Calculated properties

With WC, we obtain for neutral Vac_Si (site 4 of 4) in Ti4RuNi3Si4 in Pm (24-atom supercell, referenced to the pure elements) (remark: doubtful: it includes the strain energy of another functional's geometry) a defect formation energy of 3.92 eV.
Calculations on CdNiF4 in Cmmm with LDA+U (remark: doubtful) yield a mh* (harmonic average over directions) of 1.458 m0.
With DFT (r2SCAN), we obtain for C substituting for N (next to 5 Ti and 1 Zr) in ZrTi2Nb2N5 in I4mm (1 in 25) a ΔE_sub of 1.32 eV.
Calculations on W_Ag in silver aluminum sulfide in P3m1 (site fraction 1/9) with DFT (LDA) (remark: doubtful) yield a calculated maximum bandgap in the neighbourhood of the Fermi energy of 0.637 eV. Experiment gives undoped AgAlS2 (I-42d) a band gap of 3.13 eV (single crystal, room-temperature gap).
Calculations on neutral W_i in WMo2VSe8 in P3m1 (36-atom supercell, referenced to the pure elements) with r2SCAN+rVV10 yield a defect formation energy of 2.63 eV.
With r2SCAN+rVV10, we obtain for Mg2CoBr6 in P-31m an E_form of -1.55 eV atom⁻¹.
Calculations on the (100) surface of ScTi2PtN in I4/mcm (11.4 Å film) with DFT (r2SCAN) yield an electronic DOS in a window of about ±0.2 eV centered on the Fermi energy of 0.522 states/eV per atom.
Calculations on BiAlO3 (001) in Pcca (9.8 Å thin film) with DFT (r2SCAN) yield an electron affinity χ of 3.41 eV.
Calculations on the (10-11) surface of Fr2BiF6 in P-3m1 (7.6 Å film) with hybrid DFT (HSE06) (remark: doubtful: the average over energy may be far from the value at the Fermi level itself, and can even change the other way) yield an electronic DOS in a window of about ±0.2 eV centered on the Fermi energy of 0.544 states/eV per atom.
Calculations on Ge substituting for In in AuIn2 in Fm-3m (1 in 16) with OFR2 yield an electronic DOS in a window of about ±0.4 eV centered on the Fermi energy of 0.329 states/eV per atom.
Calculations on a neutral Sc vacancy (site 1 of 4) in YSc4InN6 in P3m1 (36-atom cell) with DFT (r2SCAN) (remark: doubtful: the moment doesn't fit the electron count, so bands are partly filled on this k-mesh) yield a total spin moment per cell of 2.2 μB and a largest local magnetic moment (spin contribution) of 0.478 μB.
With DFT (r2SCAN), we obtain for Ga substituting for Zn in BaLaAu2Zn2 in P-3m1 (12.5% Ga) an electronic DOS in a window of about ±0.4 eV centered on the Fermi energy of 0.693 states/eV per atom.
With HSE12+SOC, we obtain for Pb3CdS4 (100) in Imm2 (6.1 Å thin film) an electron affinity χ of 4.21 eV.
With DFT-PBEsol, we obtain for the (001) surface of RhPt2Pd8 in C2/m (11.8 Å film) an E_surf of 2.23 J/m2.
Calculations on Cs_K (site 1 of 2) in dipotassium diselenide in P-62m (site fraction 1/18) with WC (remark: doubtful: it includes the strain energy of another functional's geometry) yield a ΔE_sub of -0.07 eV.
Calculations on Ta_Nb (next to 3 Nb, 1 Ru and 12 V) in Nb3V8Ru in R3m (11.1% Ta doping) with DFT (r2SCAN) yield an electronic DOS in a window of about ±0.4 eV centered on the Fermi energy of 0.788 states/eV per atom.